{"formula": "AuPt2", "sg": "C2/m", "xc": "HSE12s", "volume [Å³/atom]": 16.0}
{"formula": "Ca2Al2Se5", "sg": "P-3m1", "xc": "r²SCAN+D3(BJ)", "volume [Å³/atom]": 25.6}
{"formula": "Pt2AgZn", "sg": "P4/mmm", "xc": "r2SCAN", "volume [Å³/atom]": 15.2}
{"formula": "LaLuV2O8", "sg": "I-4m2", "xc": "HSE06", "volume [Å³/atom]": 14.0}
{"formula": "SrLaNi2Sb2", "sg": "P-3m1", "xc": "PBEsol", "volume [Å³/atom]": 23.8}
{"formula": "Ta2PtAg3", "sg": "R-3m", "xc": "PBEsol", "volume [Å³/atom]": 16.8}
{"formula": "Sc2Co", "sg": "I4/mcm", "xc": "HSE06", "volume [Å³/atom]": 18.5, "experimental value": "volume 19.04 Å³/atom (diffraction)"}
{"formula": "HfPbGe2O8", "sg": "Cmm2", "xc": "r2SCAN", "volume [Å³/atom]": 11.2}
{"formula": "MgTiO3", "sg": "Cmc21", "xc": "MACE-MPA-0 (machine-learned potential)", "volume [Å³/atom]": 10.7, "experimental value": "MgTiO3 (R-3): volume 10.25 Å³/atom (diffraction)"}
{"formula": "Sc2CuAl3", "sg": "R-3m", "xc": "r2SCAN", "volume [Å³/atom]": 17.0}
{"formula": "B3Al2P4As", "sg": "R3m", "xc": "PET-MAD-S 1.6 (machine-learned potential)", "volume [Å³/atom]": 15.3}
{"formula": "ThSiO4", "sg": "I41/amd", "xc": "MS1", "volume [Å³/atom]": 13.5, "experimental value": "volume 13.43 Å³/atom (diffraction)"}